Calculated properties

| Crystal | Space group | System | Theory | Result | measured |
|---|---|---|---|---|---|
| Y3ScAl4 | P4/mmm | - | r²SCAN | lattice constant a 3.532 Å; lattice constant c 14.32 Å | - |
| Hf3Zr4CN6 | P1 | - | r²SCAN | lattice constant a 3.232 Å; lattice constant b 5.613 Å; lattice constant c 9.722 Å | - |
| Ni5Sn7 | I4mm | indium at the tin position (site 3 of 3), 1 in 21 | r²SCAN | lattice constant a 8.319 Å; lattice constant c 6.280 Å; mean distance from the doped site to its 5 nearest neighbours 2.692 Å; change in volume per atom -0.287 % | - |
| Y6As2Sb3Bi | P-1 | Se substituting for Sb (site 2 of 2), 1 in 12 | r²SCAN | lattice constant a 4.295 Å; lattice constant b 8.623 Å; lattice constant c 9.616 Å; mean distance from the doped site to its 6 nearest neighbours 3.079 Å; change in volume per atom -0.787 % | - |
| Nb10Sn7 | P-31m | - | r²SCAN | lattice constant a 8.268 Å; lattice constant c 5.637 Å | - |
| La3Cu3Sb4 | I-43d | germanium at the antimony position, 6.25% Ge | r²SCAN | lattice constant a 9.870 Å; change in volume per atom -0.579 % | - |
| CdSnAsSb | I2_12_12_1 | - | r²SCAN | lattice constant a 6.319 Å; lattice constant b 6.386 Å; lattice constant c 12.53 Å; density 5.621 g/cm³; mean distance to the nearest neighbour 2.703 Å; mean distance from Sn to its 4 nearest neighbours 2.734 Å | - |
| manganese aluminum | Pm-3m | silver at the aluminum position, 1 in 16 | r²SCAN | lattice constant a 3.048 Å; mean distance from the doped site to its 8 nearest neighbours 2.703 Å; change in volume per atom 1.636 % | - |
| CsInBr3 | R-3 | - | r²SCAN | lattice constant a 8.216 Å; lattice constant c 19.64 Å | - |
| rock-salt scandium nitride | Fm-3m | antimony at the scandium position, 1 in 16 | r²SCAN | lattice constant a 4.509 Å; mean distance from the doped site to its 6 nearest neighbours 2.198 Å; change in volume per atom -0.030 % | - |
| CsLiHgSe2 | Cmme | gallium at the mercury position, 1 in 6 | r²SCAN | lattice constant a 6.434 Å; lattice constant b 14.99 Å; lattice constant c 6.388 Å; mean distance from the doped site to its 2 nearest neighbours 2.309 Å; change in volume per atom -0.122 % | - |
| KAuSe2 | P4/mbm | - | HSE06 | lattice constant a 7.888 Å; lattice constant c 3.691 Å; density 5.698 g/cm³; mean distance to the nearest neighbour 2.742 Å; mean distance from Se to its 2 nearest neighbours 2.480 Å | a = 7.699, c = 3.665 Å (diffraction) |
| MgFeRhPt | F-43m | Zn substituting for Rh, 1 in 8 | r²SCAN | lattice constant a 6.123 Å; mean distance from the doped site to its 8 nearest neighbours 2.671 Å; change in volume per atom 0.413 % | - |
| ScZr7 | Immm | - | r²SCAN | lattice constant a 3.170 Å; lattice constant b 9.913 Å; lattice constant c 11.97 Å; density 6.035 g/cm³; mean distance to the nearest neighbour 3.006 Å; shortest distance between two atoms 2.975 Å | - |
| Ti3Mo3Al2 | R32 | lead at the molybdenum position, 1 in 12 | r²SCAN | lattice constant a 7.142 Å; lattice constant c 8.670 Å; mean distance from the doped site to its 14 nearest neighbours 3.012 Å; change in volume per atom 1.710 % | - |
| Ni3In | Pm-3m | palladium at the nickel position, 1 in 24 | r²SCAN | lattice constant a 3.714 Å; mean distance from the doped site to its 12 nearest neighbours 2.675 Å; change in volume per atom 1.244 % | - |